{"compound": "CoNi5Si2", "space_group": "P4/mmm", "system": "(110) surface", "method": "r²SCAN", "E_surf [J m⁻²]": 2.48}
{"compound": "barium monofluorophosphate", "space_group": "#62", "method": "r²SCAN", "magnetization M [Bohr magnetons per atom]": 0.00}
{"compound": "BePtO3", "space_group": "#167", "method": "HSE", "calculated smallest direct gap [eV]": 2.71, "calculated electronic band gap Eg with SOC included [eV]": 2.67, "ρ [g/cm3]": 9.09, "E_hull (compound itself excluded from the hull) [meV per atom]": 106}
{"compound": "Nd2Cr3O12", "space_group": "#15", "method": "r²SCAN+U", "remark": "4f levels left out", "calculated smallest direct gap [eV]": 2.59}
{"compound": "Cs2MgTe2", "space_group": "Cmc21", "method": "r²SCAN+rVV10", "incompressibility [GPa]": 19}
{"compound": "GeTa8TeO25", "space_group": "#82", "method": "HSE", "calculated band gap Eg [eV]": 3.62}
{"compound": "MgZnAs2", "space_group": "Pca21", "method": "G0W0 with spin-orbit coupling", "calculated band gap Eg [eV]": 1.11}
{"compound": "pyrochlore yttrium pyrogermanate", "system": "temperature: 300", "method": "r²SCAN", "lattice thermal conductivity along the c axis at 300 K (BTE, r2SCAN) [W/(m·K)]": 7.64}
{"compound": "ordered Cd0.2Zn0.8S", "space_group": "#160", "method": "r²SCAN", "calculated band gap Eg [eV]": 2.09, "measured": "Cd0.2Zn0.8S (alloy, F-43m): band gap = 3.25 eV (film, 190 nm, optical absorption)"}
{"compound": "InSnSb", "space_group": "#33", "method": "a learned potential, on a structure that the potential relaxed and DFT didn't", "volume of the MLFF-optimized structure without DFT optimization [A^3/atom]": 35.15, "MLFF formation energy E_form of the MLFF-optimised structure without DFT re-optimisation [eV per atom]": -0.017, "MLIP energy above competing phases (MLIP-relaxed structure, no DFT relaxation) [meV per atom]": 111}
{"compound": "BeGaAsTe", "space_group": "#156", "method": "r²SCAN+rVV10", "remark": "without LO-TO splitting", "highest optical phonon frequency at Γ [cm^-1]": 545}
{"compound": "MgPtO3", "space_group": "#12", "method": "Boltzmann equation in r²SCAN", "coherence fraction κC/(κP + κC) at 300 K from r2SCAN BTE calculations [%]": 2.53, "lattice thermal conductivity anisotropy ratio κ_max/κ_min at 300 K (BTE, r2SCAN)": 3.44, "κ_lat along the lowest-conductivity axis (T = 300 K, BTE, r²SCAN) [W/(m·K)]": 4.01, "mean phonon Γ/ω at 300 K (r2SCAN BTE) [%]": 2.07, "Tr(κL)/3 (r2SCAN, T = 300 K) [W/(m·K)]": 9.8}
{"compound": "Li4Al2Ti5Nb4O25", "space_group": "#1", "method": "r²SCAN", "shear modulus μ [GPa]": 72, "modulus of elasticity in tension [GPa]": 189}
{"compound": "Ag2BeSiS4", "space_group": "#82", "method": "HSE", "volume [A^3/atom]": 19.2}
{"compound": "Li2CuVS4", "space_group": "P222", "system": "temperature: 300", "method": "Boltzmann equation in r²SCAN", "directionally averaged lattice thermal conductivity κL at 300 K from the r2SCAN phonon BTE [W/(m·K)]": 4.89, "smallest principal value of the lattice thermal conductivity tensor at 300 K calculated with the r²SCAN functional [W/(m·K)]": 1.64, "ratio of the largest to the smallest principal lattice thermal conductivity at 300 K calculated with r2SCAN": 6.7, "mean relative phonon linewidth at 300 K (r2SCAN) [%]": 3.3, "coherence fraction κC/(κP + κC) at 300 K from r2SCAN BTE calculations [%]": 2.76}
{"compound": "BaHgGeSe4", "space_group": "#40", "method": "perturbation theory (r²SCAN)", "ε_inf specified in the AMSET settings": 6.3}
{"compound": "NaCl-type tin monophosphide", "method": "r²SCAN, from the Fermi surface", "⟨ħω_p⟩ [eV]": 8.88}
{"compound": "AlWO4", "space_group": "#2", "method": "r²SCAN+U", "ρ [g/cm3]": 7.74, "measured": "AlWO4 (C2/m): density = 7.69 g/cm³ (single crystal)"}
{"compound": "Zr3Cu5ZnIn", "space_group": "#160", "method": "r²SCAN", "shear modulus μ [GPa]": 41, "modulus of elasticity in tension [GPa]": 111}
{"compound": "BiFeO4", "space_group": "I41md", "method": "r²SCAN+U", "volume [A^3/atom]": 12.1}
{"compound": "ScGa3HO5", "space_group": "#12", "method": "HSE", "calculated band gap Eg [eV]": 4.05}
{"compound": "Cs5SnAs2P", "space_group": "#14", "method": "r²SCAN+rVV10", "r2SCAN phonon thermal conductivity in the a direction at 300 K from Boltzmann transport theory [W/(m·K)]": 0.33, "b-axis lattice thermal conductivity at 300 K from the Boltzmann transport equation with r2SCAN [W/(m·K)]": 0.34, "lattice thermal conductivity along the c axis at 300 K (BTE, r2SCAN) [W/(m·K)]": 0.34, "phonon mean free path at 50% cumulative lattice thermal conductivity at 300 K (BTE, r2SCAN) [nm]": 17.1, "directionally averaged lattice thermal conductivity κl at 300 K for a monoisotopic composition (Peierls–Boltzmann equation, r2SCAN) [W/(m·K)]": 0.34, "relative weight of four-phonon processes in the scattering of heat-conducting phonons at 300 K (r2SCAN Boltzmann transport) [%]": 9.8}
{"compound": "Lu3BiIn4Te6Se2", "space_group": "#166", "method": "r²SCAN", "ρ [g/cm3]": 6.78, "E_hull (compound itself excluded from the hull) [meV per atom]": 128, "E_coh [eV per atom]": 3.65}
{"compound": "ordered Sn0.5Ge0.5Te", "space_group": "#160", "system": "temperature: 300", "method": "derived from AMSET without the carriers' screening of phonons (r²SCAN's bands fitted to HSE06's, with spin-orbit coupling), and from the phonons' Boltzmann equation (r²SCAN)", "maximum p-type thermoelectric figure of merit at 900 K (κL scaled from 300 K)": 1.81}
{"compound": "LiMg6Ga2AlTe9", "space_group": "#13", "method": "HSE", "calculated band gap Eg [eV]": 0.99}
{"compound": "Ag2CuO4", "space_group": "#14", "method": "Meep, on r²SCAN+U with the gap of HSE06", "polarization extinction ratio (PER) of the wire grid at 365 nm [dB]": 34.4, "optical transmission through the wire-grid polarizer (WGP) at 365 nm [%]": 64}
{"compound": "Fe5SiB2 (102)", "space_group": "#140", "method": "r²SCAN", "E_surf [J m⁻²]": 2.35}
{"compound": "Sc4Si3", "space_group": "#220", "method": "r²SCAN", "visible light transmittance of a film 10 nm thick [%]": 27, "plasmonic quality factor −ε1/ε2 at 633 nm": 0.00, "reflectance at 633 nm [%]": 49, "reflectance difference between polarizations at 633 nm [points]": 0, "avg. imaginary dielectric constant from band-to-band transitions (800–2500 nm)": 33.1, "average 700–1350 nm optical absorption per particle volume for a small spherical nanoparticle in water [μm² per μm³]": 4.9}
{"compound": "Sr3Ca6Sn2GeS12", "space_group": "#156", "system": "wavelength: 580, thickness: 500, diameter: 5, bias: 0, gap: HSE06, bands: semilocal", "method": "HSE06, with r²SCAN's spin-orbit correction", "calculated bandgap of the photodiode absorber [eV]": 1.32}
{"compound": "MgMn(BO3)2", "space_group": "#148", "method": "r²SCAN+U", "incompressibility [GPa]": 161}
{"compound": "LaMgZnNbN4", "space_group": "P1", "method": "r²SCAN with independent particles and HSE06's gap, at long wavelengths", "IPA birefringence Δn(0) in the static limit": 0.031, "zero-frequency IPA refractive index n(0)": 2.51}
{"compound": "vanadium(V) oxide", "space_group": "#5", "method": "r²SCAN+rVV10", "ρ [g/cm3]": 3.76, "E_hull (compound itself excluded from the hull) [meV per atom]": 50, "E_coh [eV per atom]": 5.90, "measured": "V2O5 (Pmmn): cohesive energy = 5.6292 eV per atom (0 K); V2O5 (α, Pmmn): density = 3.4 g/cm³"}